Simulation summary

Task: estimate the r²SCAN result for trigonal Sc4Ni2Cu3 (space group P-3m1) (remark: metallic, and in good metals electrons carry most of the heat).
Answer: Pugh's ratio B/G 3.39, speed of sound (longitudinal) 4.93 km s⁻¹, sound velocity v_T (shear mode) 2.27 km s⁻¹, average acoustic velocity 2.55 km s⁻¹, θ_D 303 K and minimum lattice thermal conductivity 0.84 W/(m·K)

Q: What does r²SCAN give for monoclinic TiNi4Ga (space group C2/m)?
A: The average net Bader charge per Ti atom is 1.42 e, the average net Bader charge per Ni atom is -0.39 e and the average net Bader charge per Ga atom is 0.14 e.

Q: What does r2SCAN+rVV10 give for monoclinic C8H6N2S6 (space group P2_1/c)?
A: The V/N is 13.2 Å³ per atom.
When it is measured, the volume is 13.60 Å³/atom (150 K, diffraction).

Task: estimate the r²SCAN result for tetragonal ScMg12 (space group I4/mmm).
Answer: average net Bader charge per Sc atom 1.21 e and average net Bader charge per Mg atom 0.70 e

Task: estimate the r2SCAN+U+rVV10 result for hexagonal FrVBr3 (space group P6_3/mmc).
Answer: rigidity modulus 10.5 GPa, Young's modulus E 26.6 GPa, negative ratio of transverse to axial strain 0.27, mass density 5.36 g cm⁻³, bulk modulus B 19.3 GPa and elastic anisotropy (universal index) 0.59

Task: estimate the r²SCAN result for orthorhombic Mg6AgZn5 (space group Cmmm).
Answer: electron occupation of the 4d subshell per silver atom 9.9, occupied Ag 4d band center relative to the Fermi level -5.61 eV, electron occupation of the 3d subshell per zinc atom 10 and occupied Zn 3d band center relative to the Fermi level -7.73 eV

Task: estimate the r²SCAN result for tetragonal ordered ScRh2In0.5Ga0.5 (space group P4/mmm).
Answer: DOS(E_F) 0.14 per eV per atom

Task: estimate the r2SCAN shifted to the HSE06 gap result for monoclinic BaTiGeO5 (space group C2/c).
Answer: 589 nm index of refraction with vibration direction approximately normal to (100) 1.99, RI at 589 nm (along b) 2.03 and n (λ = 589 nm, E at 5° to c) 2.20